* trigonal Mo2 Nb1 S8 W1 [P3m1], uniaxially strained by +1.5% along [1-100]: GFN1-xTB (tight binding) density of states N(E) averaged over approximately EF ± 0.4 eV 0.238 states/eV per atom, E_strain 1.723 meV per atom, uniaxial stress σ (positive in tension) 2.052 GPa
* InAlN2 [P3m1]: r²SCAN electron effective mass m* 0.18 mₑ
* monoclinic Ge2 In1 Sb1 Te5 [Cm], +4.5% biaxial strain parallel to (100): TASK electron effective mass m* 0.16 mₑ
* Ge2ZrTiO6 [P4mm]: GGA-PBE electron effective mass m* 0.43 mₑ
* monoclinic Al1 Ga5 P6 [Cm]: GGA-PBEsol electron effective mass m* 0.20 mₑ
* orthorhombic Eu1 O6 Sr1 Zr2 [Cmmm]: PBE+U E_f -3.70 eV/atom
* Re2Te3S, sheet: GGA-PBEsol (remark: doubtful) vacuum work function 4.27 eV
* S4 Sn1 Ti1, atomically thin sheet, biaxial in-plane strain ε = +2%: GGA-PBE (remark: doubtful: the gap is so narrow that the bands may be inverted) harmonic mean of the directional hole effective masses 0.321 mₑ
* hexagonal B1 O4 Sb1 [P6₄22]: PBEsol+D3 lowest optical phonon frequency at Γ (imaginary shown as negative) -164.3 cm^-1
* Ag2S [Cmcm], -1.2% biaxial strain in the (100) plane: GGA-PBEsol (remark: doubtful) ε(0) 15.6 [measured: unstrained Ag2S (P21/c): static permittivity = 10 (300 K)]
* cubic perovskite CsPbF₃, uniaxially strained by -0.5% along [001]: GGA-PBEsol density ρ 5.968 g/cc, avg. NN distance rNN 2.595 Å, minimum distance from Pb to its nearest neighbors 2.390 Å, longest center-to-vertex distance in the Pb coordination polyhedron 2.404 Å, mean transverse normal strain 0.090 % [measured: unstrained CsPbF3 (Pm-3m): density = 6 g/cm³]
* α-cristobalite SiO2 [P43212], at 2.5 GPa: DFT-LDA harmonic mean of the directional hole effective masses 2.012 mₑ
* GeSiN2O [Cm], -2.25% biaxial strain in the (100) plane, other dimensions held: GGA-PBEsol lowest optical phonon frequency at Γ (imaginary shown as negative) 210.3 cm^-1, mean high-frequency relative permittivity 3.764, mean long-wavelength refractive index 1.940
* orthorhombic Re1 V1 Zr1 [Imma]: GGA-PBEsol density of states N(E) averaged over approximately EF ± 0.2 eV 0.597 states/eV per atom
* rhombohedral GeSe: r²SCAN lowest optical phonon frequency at Γ (imaginary shown as negative) 120.9 cm^-1
* orthorhombic Ag3 Au1 [Cmmm]: GGA-PBEsol (remark: doubtful) average vF 11.38 10⁵ m/s
* NaO [P-62m], -2.4% biaxial strain in the (11-20) plane: GGA-PBE calculated band-gap energy 1.84 eV
* trigonal Ag1 Au1 Cu1 Sn1 [P3m1]: GGA-PBE density of states N(E) averaged over approximately EF ± 0.2 eV 0.391 states/eV per atom, average vF 9.063 10⁵ m/s
* Ga2Al2N3As [Cm], -0.75% uniaxial strain along [001]: PET-OMAD-S (machine-learned potential) E_strain 0.495 meV per atom, uniaxial stress σ (positive in tension) -1.492 GPa
* monoclinic N4 Pb1 Si2 [P2₁/m]: GGA-PBEsol density ρ 5.847 g/cc, avg. NN distance rNN 1.783 Å, lattice parameter along the a axis 8.088 Å, cell length b 3.084 Å, c lattice constant 8.308 Å, ∠(a, c) of the conventional cell 118.9 degrees
* monoclinic Al8 As5 P3 [Pm], uniaxially strained by -3.6% along [001]: GGA-PBEsol lattice parameter along the a axis 6.927 Å, cell length b 3.980 Å, c lattice constant 12.66 Å, density ρ 3.293 g/cc, avg. NN distance rNN 2.382 Å, minimum distance from Al to its nearest neighbors 2.334 Å
* monoclinic Ge1 Pt4 Si3 [Pm], -0.5% biaxial strain parallel to (010): GGA-PBEsol lattice parameter along the a axis 5.599 Å, cell length b 3.646 Å, c lattice constant 5.942 Å, density ρ 12.83 g/cc, avg. NN distance rNN 2.426 Å, minimum distance from Ge to its nearest neighbors 2.499 Å
* monoclinic ZrO2 [P21/c]: HSE06@PBE calculated band-gap energy 5.63 eV [measured: band gap = 5.5 eV]
* HfO2 [P42/mnm], on the lattice of TiO2: GGA-PBEsol electron effective mass m* 0.55 mₑ
* RuFe [Cmmm]: GGA-PBE density of states N(E) averaged over approximately EF ± 0.2 eV 1.298 states/eV per atom, average vF 3.673 10⁵ m/s, degree of spin polarisation around EF 3.93 %, maximum spin magnetic moment on a single atom 2.645 μB
* BiFeS3 [R3m]: GGA-PBEsol lattice parameter along the a axis 6.481 Å, c lattice constant 8.156 Å, density ρ 6.061 g/cc, avg. NN distance rNN 2.324 Å, minimum distance from Fe to its nearest neighbors 2.250 Å, longest center-to-vertex distance in the Fe coordination polyhedron 2.398 Å
* tetragonal Ba1 Ca1 Hf2 O6 [P4/mmm]: r²SCAN mean atomic volume 13.9 Å^3/atom
* orthorhombic Cu1 Ir1 Mo2 [Pmm2], P = 8 GPa: GGA-PBEsol lattice parameter along the a axis 2.678 Å, cell length b 4.321 Å, c lattice constant 4.711 Å, density ρ 13.63 g/cc, avg. NN distance rNN 2.654 Å
* zinc-blende InSb [F-43m]: MACE-MPA-0+D3(BJ) (machine-learned potential) empirically estimated Vickers hardness 2.555 GPa, longitudinal sound velocity vl (polycrystalline) 3.454 km s⁻¹, transverse wave speed cT in a polycrystalline solid 1.730 km s⁻¹, θD^el 177.1 K [measured: microindentation hardness = 225 kgf/mm² (zinc blende, 20 g load, PMT-3 microhardness tester), longitudinal speed of sound = 3.59 km/s (293 K), transverse speed of sound = 1.91 km/s (293 K), Debye temperature = 206 K (calorimetric, limit T to 0 K)]
* cadmoselite (CdSe), +0.8% biaxial strain parallel to (0001): PET-MAD-S 1.6 (machine-learned potential) E_strain 0.892 meV per atom, average in-plane stress (tensile positive) 0.617 GPa
* trigonal Mo1 S2 Se2 Ti1 [P3m1], at the lattice parameters of WMoS₂Se₂: DFT-LDA density of states N(E) averaged over approximately EF ± 0.2 eV 0.288 states/eV per atom
* tetragonal Ba2 O6 Sn1 Ti1 [I4/mmm], at the lattice parameters of Sr₂TiSnO₆: r2SCANh calculated band-gap energy 4.80 eV